r2SCAN+rVV10 run on trigonal CN2TiW2 (No. 156) finished: formation energy = -0.72 eV per atom
DFT-PBEsol run on tetragonal AlBaCu2S4 (No. 121) finished: formation energy = -0.98 eV per atom
optB86b-vdW run on tetragonal AgAu2CuSc2 (No. 139) finished: formation energy = -0.59 eV per atom
PET-OMAD-S (machine-learned potential) run on rhombohedral Al5As4N (No. 160) finished: formation energy = -0.39 eV per atom
DFT (r2SCAN) run on trigonal Al4As6BIn (No. 156) finished: formation energy = -0.36 eV per atom
SevenNet-l3i5 (machine-learned potential) run on orthorhombic AsCuS (No. 31) finished: formation energy = -0.06 eV per atom [experiment: AsCuS (Pnma): formation enthalpy = -64.11 kJ/mol (298 K, EMF with Cu+ solid electrolyte)]
MACE-MPA-0 (machine-learned potential) run on tetragonal ordered Cs0.5Na0.5MgAs (No. 99) finished: formation energy = -0.62 eV per atom
mBEEF run on Cu2La2Sb2N (I4/mmm) finished: formation energy = -0.62 eV per atom
hybrid DFT (HSE06) run on orthorhombic CuLa2LiZn4 (No. 38) finished: formation energy = -0.27 eV per atom
DFT (r2SCAN) run on orthorhombic MoSiV (No. 46) finished: formation energy = -0.41 eV per atom
DFT (LDA) run on Ga2BP3 (P3m1) finished: formation energy = -0.20 eV per atom
SevenNet-l3i5 (machine-learned potential) run on LaNaOTe (P4/nmm) finished: formation energy = -2.17 eV per atom
DFT (r2SCAN) run on AgCaAsS4 (I-4) finished: formation energy = -0.69 eV per atom
PET-MAD-S 1.6 (machine-learned potential) run on orthorhombic CTiV (No. 65) finished: formation energy = -0.67 eV per atom
hybrid DFT (HSE06) run on rhombohedral C3Mo2Ta2 (No. 160) finished: formation energy = -0.35 eV per atom
DFT (r2SCAN) run on trigonal Co4Cr3Ge2 (No. 164) (remark: doubtful) finished: formation energy = 0.03 eV per atom